We ran DFT (r2SCAN) on the (11-20) face of rhombohedral VZnLa2O6 (R-3, #148) (thickness t = 11.1 Å) and found that its CBM depth below vacuum is 3.9 eV.
We ran MACE-MPA-0 (machine-learned potential) on a S-on-B substitution in hexagonal Fe7B3 (P6_3mc, #186) (on 1 of 12 sublattice sites) and found that its energy of substitution is 1.0 eV.
When the (001) face of monoclinic Al6AuPd5 (P2/m, #10) (thickness t = 6.5 Å) is calculated with DFT (r2SCAN), the density of states within about 0.2 eV of the Fermi energy is 0.415 states/eV per atom.
We ran DFT (r2SCAN) on Mn3FeB3C (Pm) and found that its bulk elastic modulus is 216 GPa.
We ran DFT (PBEsol) on Cd substituting for Ga (site 1 of 3) in La4Ga3Sn (Pmm2) (1 in 12) and found that its energy of substitution is 0.9 eV.
We ran DFT-LDA on orthorhombic Pt2ZrSi2 (Fmmm, #69) (remark: doubtful: the cells may differ in a second way, such as a distortion that only some of them made, so their differences needn't come from the stated change) and found that its density of states within about 0.4 eV of the Fermi energy is 0.533 states/eV per atom.
When an As-on-Te substitution (site 1 of 6) in trigonal Mo3TiS2Te6 (P3m1, #156) (on 1 of 24 sublattice sites) is calculated with MACE-MPA-0 (machine-learned potential) (remark: doubtful: it includes the strain energy of another functional's geometry), the energy of substitution is 0.4 eV.
We ran MS0 on the (001) face of tetragonal yttrium dicarbide (thickness t = 9.2 Å) and found that its work function is 4.1 eV.
Experimentally, CdS (phase not stated) has an ionisation energy of 7.26 eV (photothreshold). When the (010) face of orthorhombic CdS (cadmium sulphide) (Pmmn, #59) (thickness t = 6.4 Å) is calculated with DFT (PBEsol), the VBM depth below vacuum is 5.9 eV.
When Fe substituting for Ru (next to 6 Sc and 2 Sn) in Sc2Ru3Sn (P-3m1) (1 in 18) is calculated with hybrid DFT (HSE06), the density of states within about 0.4 eV of the Fermi energy is 0.396 states/eV per atom, the spin polarization P close to the Fermi level is -1.89 %, the total spin magnetic moment of the cell is 2.471 Bohr magnetons and the maximum local spin moment is 3.167 Bohr magnetons.
When hexagonal In2PdIrMg4 (P-6m2, #187) is calculated with MACE-MPA-0 (machine-learned potential), the elastic stiffness c44 is 24.07 GPa, the isotropic Poisson ratio (VRH) is 0.340, the longitudinal sound speed in the polycrystalline material is 4.041 km s⁻¹, the polycrystalline transverse sound velocity is 1.988 km s⁻¹ and the θD from elastic constants is 244.5 K.
When a Ca-on-La substitution in anti-ThCr2Si2-type BiLa2O2 (on 1 of 10 sublattice sites) is calculated with r²SCAN+SOC (remark: doubtful: it includes the strain energy of another functional's geometry), the energy of substitution is 1.4 eV.
We ran DFT (r2SCAN) on the (100) face of tetragonal PdRhFe (P4/nmm, #129) (thickness t = 4.0 Å) and found that its calculated bandgap energy is 0.0 eV.
We ran HSE03 on orthorhombic PtCo2 (Pnma, #62) and found that its density of states within about 0.4 eV of the Fermi energy is 0.314 states/eV per atom.
We ran SevenNet-0 (machine-learned potential) on a Zn-on-Ga substitution in orthorhombic GaPd4La (Cmmm, #65) (on 1 of 6 sublattice sites) and found that its energy of substitution is 0.5 eV.
When trigonal ScNa3Br6 (P-31c, #163) is calculated with OFR2, the calculated minimum vertical band gap is 3.637 eV.
When the (11-20) face of trigonal In3PSb2 (P-3m1, #164) (thickness t = 6.0 Å) is calculated with HISS, the density of states within about 0.2 eV of the Fermi energy is 0.375 states/eV per atom.
When a neutral Ti monovacancy in tetragonal NaBiTi2O6 (bismuth sodium titanate) (P4mm, #99) (supercell size: 40 atoms, reference: pure elements) is calculated with DFT (r2SCAN), the formation enthalpy is 12.8 eV.
We ran HSEsol on a Fe-on-Cu substitution (site 1 of 3) in rhombohedral Cu4Ca3 (R-3, #148) (on 1 of 16 sublattice sites) and found that its density of states within about 0.4 eV of the Fermi energy is 0.355 states/eV per atom, its spin polarization P close to the Fermi level is 0.58 %, its total spin magnetic moment of the cell is 2.009 Bohr magnetons and its maximum local spin moment is 2.938 Bohr magnetons.
Experiment gives PuSe (Fm-3m) a bulk modulus of 98 GPa. We ran DFT (r2SCAN) on rock-salt plutonium monoselenide (remark: doubtful) and found that its bulk elastic modulus is 60 GPa.
When the (010) face of orthorhombic CuSc3 (Immm, #71) (thickness t = 9.5 Å) is calculated with DFT (r2SCAN), the calculated bandgap energy is 0.0 eV.
We ran hybrid DFT (HSE06) on a neutral O monovacancy in tetragonal AlSr3O4H (I4/mcm, #140) (supercell size: 36 atoms, reference: pure elements) (remark: doubtful: it includes the strain energy of another functional's geometry) and found that its formation enthalpy is 6.3 eV.
When PtCu3 (Pm-3m) is calculated with AM05 (remark: doubtful), the density of states within about 0.2 eV of the Fermi energy is 0.458 states/eV per atom.
We ran PET-OMat-S (machine-learned potential) on a neutral Sb vacancy in Nb3Sb (Pm-3n) (32-atom cell, Sb-rich) and found that its formation enthalpy is 4.4 eV.
When a neutral Se-on-Te antisite in orthorhombic WSeTe (Pmmn, #59) (supercell size: 24 atoms, reference: pure elements) is calculated with vdW-DF3-opt2 (remark: doubtful: it includes the strain energy of another functional's geometry), the formation enthalpy is -0.8 eV.
In the lab, SnTiO3 (R-3) shows a band gap of 1.82 eV (powder, diffuse reflectance). We ran mBJ on tetragonal perovskite SnTiO3 (P4mm) and found that its calculated bandgap energy is 1.6 eV.
When Mg2Pt5P2 (P4/mmm) is calculated with LAK, the volume per atom is 16 Å^3/atom.
We ran DFT-LDA on the (110) face of tetragonal AlWTi2 (P4/mmm, #123) (thickness t = 11.4 Å) and found that its work function is 4.7 eV.
We ran HLE16 on orthorhombic Cu2GeS2Te (Imm2, #44) and found that its harmonic average of the effective mass of holes over crystal directions is 0.420 m₀.
When the (110) face of orthorhombic Ni2YLaGe4 (Amm2, #38) (thickness t = 4.4 Å) is calculated with hybrid DFT (HSE06), the density of states within about 0.2 eV of the Fermi energy is 0.321 states/eV per atom.
We ran DFT-LDA on SnGe3 (Imm2) and found that its volume per atom is 24 Å^3/atom.
When a neutral Sr monovacancy (16-fold site) in rhombohedral GaPd2Sr (R-3m, #166) (48-atom simulation cell) is calculated with DFT (r2SCAN), the average displacement of first-nearest-neighbor atoms away from the defect site is -0.071 Å and the largest displacement of a host atom is 1.196 Å.